DFT results

MnRh3 [Pm-3m] by DFT-r2SCAN -> volume 13.7 Å³ per atom
petedunnite (ZnCaSi2O6) [C2/c, monoclinic] by DFT-r2SCAN -> volume 11.1 Å³ per atom; vs observed: volume 11.18 Å³/atom (diffraction)
BeY2O4 [Pnma, orthorhombic] by phonons at Γ and the response to a field (r2SCAN) -> static dielectric constant εs (AMSET input) 13.0, effective energy of the polar optical phonons 65 meV
Au3Zr [Pmmn, orthorhombic] by DFT-r2SCAN -> modulus of rigidity 48 GPa, Young's modulus 132 GPa
(310)-oriented antiperovskite NiMn3N surface by DFT-r2SCAN -> surface energy 1.61 J m⁻²
CsSbSe2 [P21/c, monoclinic] by r2SCAN+rVV10 -> E_f -0.85 eV per atom
Ru2ThP2 [Pnma, orthorhombic] by DFT-r2SCAN -> κL along the highest-κ direction at 300 K (r2SCAN, BTE) 10.95 W/m-K
Ta2Mo [I4/mmm] by r2SCAN+rVV10, for the best-conducting or the mean polarisation (remark: above a zero of ε1 at 1.81 eV that is too damped to count) -> energy of the lowest-lying plasmon mode for the most conducting or the mean polarization 14.52 eV
CrGaO3 [C2/m, monoclinic] by DFT-HSE06 -> theoretical smallest direct band-gap energy Eg,dir 4.55 eV
InYTe2 [R-3m, rhombohedral] by DFT-HSE06 -> theoretical bandgap energy 0.41 eV
Au3Pd4 [R-3m, rhombohedral] by DFT-r2SCAN -> bulk modulus B 168 GPa
SrMg3SnN4 [Cm] by DFT-r2SCAN -> E_f -0.74 eV per atom
Ca2TiO4 [P4122] by r2SCANh (remark: without LO-TO splitting) -> highest-frequency Γ mode without LO–TO splitting 692 cm-1
TlRh3Ba3 [Cmcm, orthorhombic] by DFT-r2SCAN -> net magnetization 0.00 Bohr magnetons per atom
brannerite-type MgV2O6 [C2/m] by DFT-r2SCAN -> modulus of rigidity 39 GPa, Young's modulus 96 GPa
Sc2O2Se [P-3m1, trigonal] by DFT-r2SCAN -> E_f -3.22 eV per atom